First-principles data

| crystal | symmetry | system | theory | remark | result | experimental value |
|---|---|---|---|---|---|---|
| Sn3HfTi2O9 (tin hafnium titanium oxide) | Cmmm | at a pressure of 2 GPa | DFT-PBEsol | - | calculated E_g^dir 1.430 eV | - |
| TiTaVSi6 (titanium tantalum vanadium silicide) | P2 | - | DFT (r2SCAN) | - | volume per atom 13.7 Å^3/atom | - |
| Hf4Ti3N7 | C2/m | -2% uniaxial strain along [010] | PET-OMAD-S (machine-learned potential) | - | volume per atom 10.5 Å^3/atom | - |
| BaFe2HfO6 (barium iron hafnium oxide) | R3 | - | MACE-MPA-0 (machine-learned potential) | - | c44 33.84 GPa; Poisson's ratio (Hill) 0.336; v_L (polycrystal) 5.395 km s⁻¹; polycrystalline transverse sound velocity 2.684 km s⁻¹; Debye temperature from elastic constants 382.8 K | - |
| MgHg2N2 (magnesium mercury nitride) | P-3m1 | - | PET-OMAD-S (machine-learned potential) | - | G_H 42.09 GPa; VRH Young's modulus 112.2 GPa; c11 156.4 GPa; c12 84.08 GPa; c13 87.09 GPa; c33 183.9 GPa | - |
| MoPt2 | Immm | +1.2% biaxial strain in the (001) plane | MEAM (force field) | - | volume per atom 15.1 Å^3/atom | unstrained MoPt2 (Immm): volume 15.06 Å³/atom (diffraction) |
| Ni3Sn2Sb2 | Cm | +2% biaxial strain in the (001) plane, other dimensions held | SevenNet-0 (machine-learned potential) | - | strain energy 8.699 meV atom⁻¹; half-trace of the in-plane stress tensor (compression negative) 3.589 GPa | - |
| SmMn2Si2 (samarium manganese silicide) | I4/mmm | (001) in-plane biaxial strain of -3% | DFT-PBEsol | without LO-TO splitting | highest-frequency Γ mode without LO–TO splitting 403 cm^-1 | - |
| HfN (hafnium nitride) | P6_3/mmc | - | DFT (r2SCAN) | doubtful | avg. Fermi velocity v_F 5.530 10⁵ m/s | - |
| ordered W0.5Mo0.5O3 | P4mm | at a pressure of 9 GPa | PET-MAD-S 1.6 (machine-learned potential) | without LO-TO splitting | highest-frequency Γ mode without LO–TO splitting 1054 cm^-1 | - |
| In4GaBN6 | Cm | - | DFT-PBEsol | - | m_h* (harmonic average over directions) 0.239 m0 | - |
| ZrSnGe2O8 | Cmmm | - | DFT-PBE | - | calculated E_g^dir 1.851 eV | - |
| In2GaB2Sb5 | Imm2 | - | DFT-PBE | - | ΔE_f 0.22 eV per atom | - |
| WS2 | - | sheet, +0.5% biaxial strain in its plane | Stillinger-Weber (force field) | - | strain energy 0.680 meV atom⁻¹; average in-plane stress (tensile positive) 0.764 N/m | - |
| ordered In0.5Ga0.5S0.5Se0.5 | - | 2D sheet | HSE06@PBE | - | calculated E_gap 2.12 eV | - |
| Ti3Nb2N5 (titanium niobium nitride) | Immm | (001) in-plane biaxial strain of +2% | DFT-PBEsol | - | volume per atom 10.0 Å^3/atom | - |
| ordered BaZr0.5Ti0.5O3 | Fm-3m | (110) in-plane biaxial strain of +1.6% | DFT-PBEsol | - | volume per atom 13.8 Å^3/atom | - |
| ordered In0.25Al0.75N | Pm | - | PBE0@PBE | - | calculated E_g^dir 4.001 eV | - |
| Mo4SSe7 | Pm | -3% biaxial strain in the (001) plane | GFN1-xTB (tight binding) | doubtful: it relaxed to a cell whose proportions differ from the given one's by over 8% | CBM effective mass 0.79 m0 | - |
| Ta4OsFe2Ir intermetallic | R-3m | -1.2% [0001] uniaxial strain | DFT-PBEsol | - | volume per atom 15.0 Å^3/atom | - |
| Si3CGe2 | P3m1 | - | DFT (LDA) | - | ΔE_f 0.34 eV per atom | - |
| W4Ta | R-3m | - | DFT (LDA) | - | average DOS within approximately ±0.2 eV of the Fermi level 0.391 states/eV per atom | - |
| Mg | Fm-3m | - | DFT-PBE | - | average DOS within approximately ±0.2 eV of the Fermi level 0.478 states/eV per atom; G_H 15.01 GPa; VRH Young's modulus 39.51 GPa; c11 45.82 GPa; c12 30.82 GPa; c44 23.81 GPa | Mg (P63/mmc): shear modulus 16.2 GPa (polycrystal, drawn, annealed); Mg (hcp, P63/mmc): Young's modulus 45 GPa (298 K) |
| Ti2NbTaSi8 | Pmm2 | - | DFT-PBE | - | average DOS within approximately ±0.4 eV of the Fermi level 0.380 states/eV per atom | - |